Computed values

Co6Pd in P-3m1 by DFT (PBEsol) -> calculated band gap 0.00 eV
CoVS₂Br₂, 2D sheet by DFT-LDA -> calculated band gap 0.00 eV
monoclinic YScIn₂N₄ in #5 by DFT-LDA -> mean electron mass 0.12 electron masses
monoclinic Ir₂Pd₂GeSi₃ in #6 by DFT (PBE) -> density of states within about 0.2 eV of the Fermi level 0.286 states/eV per atom
orthorhombic AuCuSn₈ in #21 by DFT (PBE) -> lattice constant a 6.655 Å, lattice constant b 11.72 Å, lattice constant c 6.534 Å, density 7.889 g/cm³, mean distance to the nearest neighbour 2.822 Å, shortest distance from Cu to its first shell of neighbours 2.804 Å
hexagonal BiSe in #194 by revPBE (remark: doubtful) -> density of states within about 0.2 eV of the Fermi level 0.541 states/eV per atom, mean Fermi velocity 6.758 10⁵ m/s
tetragonal Ca₂ScNbO₆ in #123 by GW (G0W0@PBE) -> calculated band gap 2.82 eV
rhombohedral CdTiO₃ in #161 by B3LYP -> calculated smallest direct gap 4.506 eV [experimental value: CdTiO3 (Pnma): band gap 2.8 eV (powder, diffuse reflectance)]